Task: estimate the revPBE result for PdHgPb4 (I422).
Answer: density of states N(E) averaged over approximately E_F ± 0.2 eV 0.416 states/eV per atom

Task: estimate the PBE0@PBE result for Li2BiNbO6 (R3, No. 146) (-1.5% biaxial strain in the (0001) plane).
Answer: calculated VBM–CBM gap 3.8 eV

Q: What does DFT (PBEsol) give for Ba2ZrTiO6 (P4/mmm, No. 123)?
A: The atomic volume is 14 Å3/atom.

Task: estimate the DFT-LDA result for K2TaNbO6 (P4/mmm) (+4.5% uniaxial strain along [100], other dimensions held) (remark: without LO-TO splitting).
Answer: highest optical phonon frequency at Γ 839 1/cm

When unstrained Ca2SiO4 (Pnma) is measured, the volume is 14.02 Å³/atom (diffraction).
Task: estimate the DFT (PBEsol) result for gamma-dicalcium silicate (-2% biaxial strain in the (100) plane).
Answer: atomic volume 13 Å3/atom

Task: estimate the MACE-MPA-0 (machine-learned potential) result for Eu2SnTiO6 (P4/mmm, No. 123).
Answer: bulk modulus B_0 164 GPa

Task: estimate the DFT (PBEsol) result for iron(III) niobate (FeNbO4) (Cmcm, No. 63).
Answer: largest on-site spin moment 3.869 μB

Q: What does GLLB-SC give for Zn4SSe2Te (I-4) (+2.25% uniaxial strain along [100], other dimensions held)?
A: The calculated lowest direct band-gap energy E_dir is 1.943 eV.

Task: estimate the PET-MAD-S 1.6+D3(BJ) (machine-learned potential) result for GeSSe (P3m1, No. 156) (remark: without LO-TO splitting).
Answer: highest optical phonon frequency at Γ 364 1/cm

Q: What does DFT (PBE) give for tantalum arsenide (TaAs) (I4_1md, No. 109)?
A: The atomic volume is 18 Å3/atom.

Task: estimate the DFT (PBEsol) result for ZrSnTe4 (P-4m2, No. 115).
Answer: crystallographic density D_x 6.517 g cm⁻³, mean NN distance 2.935 Å, lattice parameter a 4.940 Å, cell length c 7.523 Å and mean distance d_avg of the 2 nearest atoms from the Te site 2.935 Å

Q: What does GW (G₀W₀@PBE) give for LaTiTaO6 (P312, No. 149)?
A: The calculated VBM–CBM gap is 5.3 eV.

Q: What does HSE06@PBE give for NaLiSiH6 (F-43m) (+1% uniaxial strain along [111], other dimensions held)?
A: The calculated lowest direct band-gap energy E_dir is 2.880 eV.

Task: estimate the DFT (PBEsol) result for ScTi2V (Pmm2, No. 25) (on the lattice of ScHf2V).
Answer: net magnetization 0.3 Bohr magnetons per atom

Task: estimate the r2SCAN meta-GGA result for ScGaAl2N4 (Pm, No. 6) (+4.5% biaxial strain in the (010) plane).
Answer: minimum optical phonon frequency ω_min at the Γ point (imaginary modes negative) 147.6 1/cm, average high-frequency dielectric constant 5.275 and isotropically averaged refractive index n(λ → ∞) 2.297

When unstrained SrTiO3 (perovskite, Pm-3m) is measured, the electronic permittivity is 5.2.
Task: estimate the DFT (PBEsol) result for cubic strontium titanate (+4.5% biaxial strain in the (001) plane).
Answer: minimum optical phonon frequency ω_min at the Γ point (imaginary modes negative) -278.7 1/cm and average high-frequency dielectric constant 6.482